Calculations on a (11-20)-oriented surface of LiBC [No. 194] (5.5 Å slab) with HSE06@PBE yield a VBM depth below vacuum of 4.41 eV.
With rev-vdW-DF2, we obtain for Mn substituting for Cu in CuAl2O4 [I41/amd] (1 in 4) a DOS within ~0.4 eV of EF of 0.504 states/eV per atom, a spin polarization P close to the Fermi level of 7.30 %, a total spin magnetic moment of the cell of 4.832 μ_B and a maximum local spin moment of 3.824 μ_B.
Calculations on a neutral O monovacancy (VO) (1-fold site) in beta-CoSO4 (relative to the pure elements, supercell of 48 atoms) with DFT-HSE06 (remark: not the ground state; doubtful: it includes the strain energy of another functional's geometry) yield an E_f of 2.99 eV.
With DFT-HSE06, we obtain for a (0001)-oriented surface of La2Pd6Zn [No. 164] (11.7 Å slab) (remark: doubtful) an electron work function of 4.39 eV.
Calculations on S on the O site (S_O) (site 2 of 5) in Y2VO5 [No. 15] (sublattice concentration 1/20) with DFT-PBEsol yield a calculated E_gap (HOMO-LUMO) of 0.000 eV.
Calculations on rock-salt AgF [No. 225] with DFT-PBEsol yield a DOS within ~0.4 eV of EF of 0.663 states/eV per atom.
With DFT-PBEsol, we obtain for Zr2NbPd [P4/mmm] a B0 of 142 GPa.
With mBEEF, we obtain for Sr2V2O7 [No. 12] a calculated energy gap of 3.79 eV. In experiments on Sr2V2O7 (P-1), the band gap is 2.97 eV (powder, UV-visible absorption edge).
Calculations on a neutral Rh-on-Ge antisite (5-fold site) in La2Rh4AlGe3 [P-4m2] (30-atom cell, from the pure elements) with vdW-DF-cx (remark: doubtful: it includes the strain energy of another functional's geometry) yield an E_f of 1.91 eV.
With DFT-PBEsol, we obtain for a (11-20)-oriented surface of Ti4C3O [No. 166] (6.1 Å slab) a DOS within ~0.2 eV of EF of 0.570 states/eV per atom.
Calculations on neutral Al on the Y site (AlY) in YAlO3 [No. 167] (relative to the pure elements, supercell of 40 atoms) with DFT-HSE06 yield an E_f of 3.50 eV.
Calculations on Ca3MgAg2Tl6Al3 [No. 22] with DFT-r2SCAN yield a formation energy per atom of -0.13 eV atom⁻¹.